DFT results

compound	symmetry	system	observed	theory	remark	result
WMo2N	P63/mmc	-	-	DFT-PBEsol	-	volume 13.0 Å³/atom
VWMoMn	P-43m	-	-	DFT-r2SCAN	-	volume 13.8 Å³/atom
silicon diselenide	P-3m1	+2.25% biaxial strain in the (0001) plane	unstrained SiSe2 (phase not stated): band gap = 2.4 eV	DFT (LDA)	-	calculated band gap 0.21 eV
SnZrIn2F10	C2/m	-	-	DFT-PBEsol	-	calculated smallest direct gap 2.471 eV
RhCs3F6	C2/m	-2% uniaxial strain along [010]	-	DFT-r2SCAN	-	energy relative to the unstrained cell 0.805 meV/atom; uniaxial stress, positive in tension -0.492 GPa
WPtS4	R-3m	-	-	DFT-HSE06	doubtful: it includes the strain energy of another functional's geometry	energy of formation -0.41 eV/atom
Hg3AgNb6	Amm2	-	-	DFT-HSE06	-	volume 18.7 Å³/atom
C4H6N2O4	P-1	at 1 GPa	-	r2SCAN+D3(BJ)	doubtful	mean electron mass 5.04 m_e
Al4MgCa	F-43m	-	-	OFR2	-	density of states within about 0.2 eV of the Fermi level 0.422 states/eV per atom
W3MoS8	Imm2	at 8 GPa	Mo0.25W0.75S2 (alloy, P63/mmc): optical gap = 1.9 eV (1 layer, reflectance contrast at room temperature)	DFT (LDA)	-	calculated band gap 0.35 eV
PdHfSc2	P4/mmm	-	-	MACE-MPA-0 (machine-learned potential)	-	shear modulus (Hill average) 34.62 GPa; Young's modulus (Hill average) 91.91 GPa; elastic constant C11 150.5 GPa; elastic constant C12 53.11 GPa; elastic constant C13 74.31 GPa; elastic constant C33 101.7 GPa
BiMg4Se2Cl	I4/mmm	-	-	MACE-MPA-0 (machine-learned potential)	-	bulk modulus 46 GPa
Ag2GeS3	Cmc21	-3.6% uniaxial strain along [010], other dimensions held	-	DFT-r2SCAN	-	energy relative to the unstrained cell 8.239 meV/atom; uniaxial stress, positive in tension -3.210 GPa
Al5P4Sb	R3m	-0.75% uniaxial strain along [0001]	-	HSE03	-	calculated smallest direct gap 1.262 eV
KIrTe2	P-3m1	-	-	Hartree-Fock+SOC	-	calculated smallest direct gap 7.090 eV
ZnCo2Gd3	P4/mmm	-	-	PET-OMat-S (machine-learned potential)	-	bulk modulus 58 GPa
TlSeS	P21/c	-	-	DFT-PBEsol	-	volume 28.3 Å³/atom
N-niobium pentoxide	-	+2% biaxial strain in the (001) plane	-	DFT-r2SCAN	-	energy relative to the unstrained cell 13.94 meV/atom; mean in-plane stress, positive in tension 7.578 GPa
Hg2PbZn3S6	P1	-	-	DFT-PBEsol	without LO-TO splitting	top optical phonon 334 cm-1
BiTaSrO6	P312	-	-	DFT-r2SCAN	-	hole mass (harmonic mean over directions) 4.974 m_e
La4ZnPdN4	Cmmm	-	-	HSE03	-	calculated band gap 0.00 eV
Sn2CaTe3	Immm	-	-	DFT (LDA)	-	volume 31.0 Å³/atom
GaPu	P4/mmm	-	-	v2-sregTM	not the ground state	net moment 2.69 μB/atom
SnCdAu2S4	Pmn21	-	-	DFT-r2SCAN	-	density 6.281 g/cm³; mean distance to the nearest neighbour 2.379 Å; lattice constant a 8.095 Å; lattice constant b 7.342 Å; lattice constant c 6.702 Å; mean distance from the Sn site to its 4 nearest neighbours 2.430 Å
Ag5Al6	Immm	-	-	DFT-PBEsol	-	lattice constant a 4.223 Å; lattice constant b 6.992 Å; lattice constant c 12.52 Å; density 6.299 g/cm³; mean distance to the nearest neighbour 2.688 Å; shortest distance from Al to its first shell of neighbours 2.653 Å
Ag6Au2Sb	Immm	-	-	DFT-r2SCAN	-	energy of formation 0.00 eV/atom
Ni2Pd4Cu3In3	P3m1	-	-	DFT-r2SCAN	-	volume 14.7 Å³/atom
TiV2NbO8	P2/m	-	-	DFT-PBEsol	-	density of states within about 0.4 eV of the Fermi level 0.504 states/eV per atom; spin polarisation near the Fermi level 84.56 %; largest spin moment on one atom 1.236 μB
SnCo2Sc	P4/mmm	P4/mmm order with 33% unlike pairs	SnCo2Sc (Fm-3m): saturation moment per atom = 0.255 μB (at 4.2 or 5 K)	DFT-PBEsol	doubtful: the k-mesh, or the interpolation on it, may be too coarse	net moment 0.22 μB/atom
Nb4Ta5	Fmmm	-	-	DFT-r2SCAN	-	energy of formation 0.00 eV/atom
Al4Co3Ru	P4/mmm	-	-	DFT-PBEsol	-	density of states within about 0.2 eV of the Fermi level 0.326 states/eV per atom
TlIrNbLi	F-43m	on the lattice of LiNbIrAl	-	MVS	-	mean electron mass 0.36 m_e